r2SCAN run on BaGe4Ru (I4/mcm) finished: magnetic moment = 0.0 μB per atom
r2SCAN run on CoNa2O4Ti (P2/c), element: Na finished: energy above hull after full Na removal = 187 meV atom⁻¹
r2SCAN run on La2O3Se2V2 (I4/mmm) finished: density = 6.29 g/cm3, energy above the lowest-energy combination of other phases = -4 meV atom⁻¹, cohesive energy = 6.05 eV per atom
HSEsol run on zinc diphosphide (ZnP2) (Pna21) finished: calculated min. direct gap = 2.50 eV, density = 3.63 g/cm3, energy above the lowest-energy combination of other phases = -104 meV atom⁻¹; vs experiment: ZnP2 (P41212): smallest direct gap 2.46 eV (optical spectra); ZnP2 (β, monoclinic, P21/c): density 3.55 g/cm³
r²SCAN+rVV10 run on Br4Cs2I2Sn (I4/mmm) finished: formation energy per atom = -1.3 eV per atom
PBE run on CaN2O3P2 (Pmc21) finished: density = 2.76 g/cm3, cohesive energy = 5.37 eV per atom
PBE linear response, Monte Carlo run on InMnNi4 (F-43m), transition: Curie finished: Curie temperature from linear response = 612 K
PBE run on Be10C7Ce2 (I4/mmm) finished: V/N = 8 Å³/atom
r2SCAN run on ClEu4HN2 (R-3m) (remark: the magnetic order is undecided) finished: magnetic moment = 3.5 μB per atom
r2SCAN run on Ca3Mg2P4Sr (P21) finished: magnetic moment = 0.0 μB per atom
r2SCAN run on LiO6YZr2 (Pmn21) finished: density = 4.97 g/cm3, energy above the lowest-energy combination of other phases = 55 meV atom⁻¹, cohesive energy = 6.92 eV per atom
HSE06 run on silver aluminum disulfide (AgAlS2) (Pmc21) finished: magnetic moment = 0.0 μB per atom
PBE run on Ga5Ni8Zr3 (Pm-3m) finished: magnetic moment = 0.0 μB per atom
r2SCAN run on AuSnU (P-6m2) finished: largest local moment = 2.81 μ_B, μ_0M_s = 0.00 T, spin polarization ratio at the Fermi energy (absolute value) = 0.0 %, energy change from FM to the most stable non-FM ordering = -24 meV per magnetic atom; vs experiment: AuSnU (alloy, P63/mmc): ordered moment 1.1 μB (for U, neutron powder diffraction)
r2SCAN run on Si2AsPH2 (Pm) finished: formation energy per atom = -0.1 eV per atom
HSE06 run on AsBeO6V (Cc) finished: calculated E_gap = 4.6 eV
r²SCAN+U run on CoMoO5P (C2/c) finished: largest local moment = 2.61 μ_B, μ_0M_s = 0.00 T, energy change from FM to the most stable non-FM ordering = -36 meV per magnetic atom
r2SCAN run on HfNb2O9Sr3 (P-3m1), no spin finished: density = 6.36 g/cm3, cohesive energy = 6.59 eV per atom, total density of states (TDOS) at E_F = 0.286 per eV per atom
r2SCAN run on CsScHfO4 (P-1) finished: V/N = 18 Å³/atom
r²SCAN+rVV10 run on VMnP8 (C2) finished: largest local moment = 0.72 μ_B, μ_0M_s = 0.03 T, spin polarization ratio at the Fermi energy (absolute value) = 48 %, energy change from FM to the most stable non-FM ordering = -10.3 meV per magnetic atom
r²SCAN+D4 run on (PH4)(PI2Cl)I (P1) finished: V/N = 25 Å³/atom
r2SCAN run on ZrPd3 (P63/mmc) finished: calculated E_gap = 0.0 eV
HSE06 run on SrCrCl4 (I4/mcm) finished: HSE06 band gap = 4.04 eV
PBE run on CrLaN2 (P4/mmm) finished: density = 6.85 g/cm3, cohesive energy = 5.64 eV per atom, total density of states (TDOS) at E_F = 0.46 per eV per atom